Simulation summary

DFT-PBEsol predicts that magnesite (magnesium carbonate) (-1.5% uniaxial strain along [1-100]) has a cell volume per atom of 9.2 A^3/atom. Experimentally, unstrained MgCO3 (R-3c) has a volume of 9.32 Å³/atom (diffraction).

DFT-PBEsol gives La₆Sb₂BiAs₃ (C2, #5) a cell volume per atom of 31.2 A^3/atom.

rigid-ion Morse (force field) predicts that ilmenite-type ZnSnO3 (R-3) (+3.6% uniaxial strain along [0001]) has a cell volume per atom of 11.5 A^3/atom.

DFT-PBEsol predicts that zinc-blende beryllium selenide (F4̄3m, #216) has a cell volume per atom of 16.9 A^3/atom.

DFT (LDA) predicts that Ga₃AlBP₅ (Imm2, #44) has a cell volume per atom of 17.9 A^3/atom.

DFT-PBEsol gives Si2CGe (P-4m2) (at 2.5 GPa) a cell volume per atom of 14.6 A^3/atom.

DFT-HSE06 gives LiAgIn₂ (Fm3̄m, #225) a cell volume per atom of 20.1 A^3/atom.

DFT-HSE06 gives BaIr₂Cu (Cm, #8) a cell volume per atom of 22.6 A^3/atom.

DFT-PBEsol gives HfPtRhIn (F-43m) a cell volume per atom of 17.0 A^3/atom.

HSE12s predicts that Cs3AgTe (P63/m) has a cell volume per atom of 50.6 A^3/atom.

rVV10 gives trifluorosilane (SiHF₃) (Cmc2₁, #36) (at 6 GPa) a cell volume per atom of 10.6 A^3/atom.

DFT (LDA) predicts that cadmium carbodiimide (CdCN₂) (R3̄m, #166) has a cell volume per atom of 12.6 A^3/atom. Experiment gives CdCN2 (R-3m) a volume of 13.10 Å³/atom (diffraction).

rSCAN predicts that hcp gold (started as hcp) has a cell volume per atom of 17.6 A^3/atom. Experimentally, it has a volume of 17.77 Å³/atom (diffraction).

DFT-r2SCAN gives nickel tungsten oxide (NiWO₄) (P2/c, #13) (+1% biaxial strain in the (001) plane) (remark: not the ground state) a cell volume per atom of 10.7 A^3/atom. As measured, unstrained NiWO4 (P2/c) has a volume of 10.65 Å³/atom (diffraction).

WC gives RbAuC₂ (P4/mmm, #123) (-3% uniaxial strain along [001]) a cell volume per atom of 25.0 A^3/atom.

rev-vdW-DF2 predicts that La5C (R-3m) has a cell volume per atom of 32.8 A^3/atom.

WC predicts that MgRhPdZn (F4̄3m, #216) has a cell volume per atom of 14.1 A^3/atom.

HSE12 gives Ti₆O (Cmmm, #65) a cell volume per atom of 14.8 A^3/atom. As measured, Ti6O (P-31m) has a volume of 15.43 Å³/atom (diffraction).

DFT-r2SCAN gives ordered Mg₀.₅Zn₀.₅O (P4̄m2, #115) a cell volume per atom of 11.8 A^3/atom.

DFT-PBEsol predicts that NiSnF₆ (R3̄, #148) has a cell volume per atom of 13.0 A^3/atom. Experimentally, it has a volume of 13.18 Å³/atom (diffraction).

DFT-r2SCAN gives YLuO4 (C2/m) a cell volume per atom of 12.5 A^3/atom.

SOGGA11 gives Ga₂AlNAs₂ (I4̄m2, #119) (at 5 GPa) a cell volume per atom of 17.5 A^3/atom.

DFT-PBEsol gives cadmium metaphosphate (CdP₂O₆) (P3̄1m, #162) a cell volume per atom of 9.7 A^3/atom. Experiment gives CdP2O6 (C2/c) a volume of 13.41 Å³/atom (296 K, diffraction).

PET-OMat-S (machine-learned potential) gives AlScGa (P6₃/mmc, #194) a cell volume per atom of 18.3 A^3/atom.

mBEEF predicts that ZrWIr6 (P4/mmm) has a cell volume per atom of 14.4 A^3/atom.

optB86b-vdW predicts that AgLi₂PS₄ (I4̄2m, #121) has a cell volume per atom of 19.8 A^3/atom.

PET-OMat-S (machine-learned potential) predicts that VWIrCu (Pmmm) has a cell volume per atom of 13.9 A^3/atom.

r²SCAN+rVV10 gives CaAu3B (P4mm) a cell volume per atom of 17.5 A^3/atom.

optB88-vdW gives GaAlAsSb (R3m, #160) (-1% biaxial strain in the (0001) plane) a cell volume per atom of 27.1 A^3/atom.

DFT-PBEsol predicts that FeRu₃ (C2/m, #12) (remark: not the ground state) has a cell volume per atom of 12.7 A^3/atom.

PET-OMat-S (machine-learned potential) gives NbNi2Si2 (I4/mmm) a cell volume per atom of 13.0 A^3/atom.

PET-MAD-S 1.6 (machine-learned potential) gives ordered Ge₀.₅Si₄.₅C (Pmm2, #25) (+2.4% uniaxial strain along [100]) a cell volume per atom of 16.7 A^3/atom.